DFT results

When Na2CO3 (C2/m) is measured, the highest zone-centre phonon is 1425 cm⁻¹ (film, 80 K, infrared absorption). PBEsol gives monoclinic disodium carbonate [C2/m, no. 12] (remark: without LO-TO splitting) a maximum zone-center phonon frequency (no LO-TO splitting) of 1439 1/cm. LDA gives rhombohedral ordered PbS0.25Se0.25Te0.5 [R3m, no. 160] (+1% biaxial strain in the (0001) plane) (remark: doubtful: the gap is so narrow that the bands may be inverted) a conduction-band effective mass of 0.11 m_0. MACE-MPA-0 (machine-learned potential) gives SrCuOSe [Cmcm] a minimum optical phonon frequency ω_min at the Γ point (imaginary modes negative) of 44.86 1/cm. PET-MAD-S 1.6 (machine-learned potential) predicts that monoclinic RuPtNi2Si4 [Pm, no. 6] (-1.5% uniaxial strain along [100]) has a volume per atom of 13.2 Å3/atom. PBE+D3(BJ) gives Bi3SbTe6 [R3m] (-1.6% biaxial strain in the (0001) plane) (remark: doubtful: the gap is so narrow that the bands may be inverted) a conduction-band effective mass of 0.09 m_0. HSE06+D3(BJ) gives orthorhombic ordered Ge0.5Si0.5O2 [Pmn21, no. 31] a calculated E_gap of 4.97 eV. rVV10 gives hexagonal ordered W0.75Mo0.25Se2 [P-6m2, no. 187] (on the lattice of W3MoS8) an average nearest-neighbor distance of 2.532 angstrom and an average distance from the Se site to its 3 nearest neighbors of 2.532 angstrom. PBE predicts that monoclinic ZrSn2N4 [Pm, no. 6] (remark: doubtful) has a mh* (harmonic average over directions) of 1.402 m_0.